Computed values

ordered WSe0.25S1.75 [Cm]
functional: PBE+D3(BJ)
shortest distance from W to its first shell of neighbours: 2.401 Å
longest distance from W to its first shell of neighbours: 2.529 Å

Cd5OSe4 [I4/mmm]
functional: MACE-MPA-0 (machine-learned potential)
energy of formation: -0.5 eV per atom

AlB2N3 [P63/mmc], at a pressure of 3 GPa
functional: PBE+D3(BJ)
change in volume: -8.175 %

hexagonal LaBr3 [P63/m], +1.2% biaxial strain in the (0001) plane
functional: GGA-PBEsol
volume: 31 Å³ per atom
experimental value: unstrained LaBr3 (P63/m): volume 30.98 Å³/atom (diffraction)

TiSnS4 [P2/m], on the lattice of ZrSnS4
functional: SCAN
density of states within about 0.2 eV of the Fermi level: 0.131 states/eV per atom

δ3-molybdenum mononitride, -1% axial strain in the [0001] direction
functional: GGA-PBE
remark: doubtful
energy relative to the unstrained cell: 2.052 meV/atom

face-centered cubic elemental ruthenium
functional: LDA
volume: 13 Å³ per atom
experimental value: Ru (P63/mmc): volume 13.57 Å³/atom (diffraction)

Sn2TiS2Se4 [P3m1]
functional: PBE+D3(BJ)
volume: 23 Å³ per atom

Pt3IrSi4 [Pm], +2.4% biaxial strain parallel to (010)
functional: PET-MAD-S 1.6 (machine-learned potential)
volume: 15 Å³ per atom

rock-salt strontium monoxide
functional: GGA-PBE
static permittivity: 20
experimental value: static permittivity 13.3 (cubic)

NiPt2Co [Cmmm]
functional: PET-OMat-S (machine-learned potential)
energy of formation: -0.1 eV per atom

Ru2GeSi [P21], -0.75% uniaxial strain along [010]
functional: PET-OMat-S (machine-learned potential)
energy relative to the unstrained cell: 0.371 meV/atom
uniaxial stress, positive in tension: -1.112 GPa

ordered Ba0.5Ca0.5ZrO3 [Fm-3m]
functional: rigid-ion Morse (force field)
longitudinal speed of sound in a polycrystal: 7.793 km/s
transverse speed of sound in a polycrystal: 4.410 km/s
elastic Debye temperature: 599.9 K

Mg3BeS3Se [R3m]
functional: RPBE
energy of formation: -1.1 eV per atom

zinc-blende hafnium(III) nitride
functional: GGA-PBEsol
density of states within about 0.2 eV of the Fermi level: 0.317 states/eV per atom
mean Fermi velocity: 7.499 10⁵ m/s
shear modulus (Hill average): 88.31 GPa
Young's modulus (Hill average): 232.2 GPa
energy relative to the rocksalt structure: 360.1 meV/atom
Poisson's ratio (Hill average): 0.315
experimental value: HfN (cubic, Fm-3m): shear modulus 202 GPa, Poisson's ratio 0.25; HfN (rock salt, Fm-3m): Young's modulus 498 GPa (orientation average from single-crystal elastic constants)

HfGeZr2S8 [C222]
functional: GGA-PBE
density: 3.904 g/cm³
mean distance to the nearest neighbour: 2.470 Å
lattice constant a: 7.104 Å
lattice constant b: 11.68 Å
lattice constant c: 7.071 Å
mean distance from the Ge site to its 6 nearest neighbours: 2.454 Å

CdLi2SiS4 [I-4], -1% axial strain in the [001] direction
functional: HSE06@PBE
calculated smallest direct gap: 4.298 eV
experimental value: unstrained CdLi2SiS4 (Pmn21): band gap 3.76 eV

ordered Ge1.5Si1.5N4 [P-6], +1% biaxial strain parallel to (0001)
functional: GGA-PBE
lattice constant a: 7.970 Å
lattice constant c: 3.005 Å
density: 4.161 g/cm³
mean distance to the nearest neighbour: 1.785 Å
shortest distance from N to its first shell of neighbours: 1.754 Å
longest distance from N to its first shell of neighbours: 1.885 Å

TiHfInCuO6 [R3]
functional: r²SCAN
energy of formation: -2.5 eV per atom

cubic perovskite YAlO3 [Pm-3m]
functional: WC
mean electron mass: 0.45 electron masses

Sn3N4 [I-43d]
functional: SevenNet-0+D3(BJ) (machine-learned potential)
remark: without LO-TO splitting
top optical phonon: 672 cm⁻¹

Cd4ZnO5 [R-3m], +0.8% biaxial strain in the (0001) plane
functional: GGA-PBEsol
remark: doubtful
density of states within about 0.2 eV of the Fermi level: 0.033 states/eV per atom

GeSi5 [Pm]
functional: GGA-PBE
hole mass (harmonic mean over directions): 0.200 m_e

NiCoRuSi6 [Imm2], -1% biaxial strain parallel to (001)
functional: GGA-PBE
density of states within about 0.2 eV of the Fermi level: 0.366 states/eV per atom
energy relative to the unstrained cell: 2.236 meV/atom
mean in-plane stress, positive in tension: -2.556 GPa